{"compound": "GeSnTe4", "space_group": "P-3m1", "method": "DFT-LDA", "lowest optical phonon frequency at Γ (imaginary shown as negative) [cm⁻¹]": 49.37}
{"compound": "Mn2Sb2Yb", "space_group": "P-3m1", "system": "-3% (0001) biaxial strain, out-of-plane dimension fixed", "experimental value": "unstrained Mn2Sb2Yb (P-3m1): ordered moment = 3.6 μB (for Mn, give or take 0.1, by neutron diffraction)", "method": "GGA-PBEsol", "remark": "4f moments left out", "maximum atom-resolved spin moment [Bohr magnetons]": 3.466, "strain energy [meV atom⁻¹]": 16.03, "mean in-plane stress σ∥ (positive = tensile) [GPa]": -3.605}
{"compound": "Zr3Sn3N8", "space_group": "R-3m", "method": "PET-OMat-S (machine-learned potential)", "remark": "without LO-TO splitting", "maximum zone-center phonon frequency (no LO-TO splitting) [cm⁻¹]": 749}
{"compound": "ClFPb", "space_group": "P4/nmm", "system": "using the BaFCl cell parameters", "experimental value": "unstrained ClFPb (P4/nmm): band gap = 5.2 eV (single crystal, reflection spectroscopy)", "method": "GGA-PBE", "calculated smallest valence-to-conduction band gap at the same k-point [eV]": 3.147}
{"compound": "GdMnIn4", "space_group": "Cmcm", "method": "PBE+U", "net spin moment [μ_B/atom]": 0.69}
{"compound": "AlBi2FeO6", "space_group": "R3", "system": "(0001) in-plane biaxial strain of +1%", "method": "MACE-MPA-0 (machine-learned potential)", "remark": "not the ground state", "volume [Å^3/atom]": 12.5}
{"compound": "MoNb", "space_group": "Pm-3m", "method": "SevenNet-0 (machine-learned potential)", "volume [Å^3/atom]": 17.0}
{"compound": "tantalum (Ta)", "space_group": "Fm-3m", "method": "GGA-PBE", "remark": "doubtful: the cell is unstable against strain in DFT", "elastic stiffness constant C11 [GPa]": 110.8, "elastic stiffness constant C12 [GPa]": 229.2, "elastic stiffness constant C44 [GPa]": 60.84}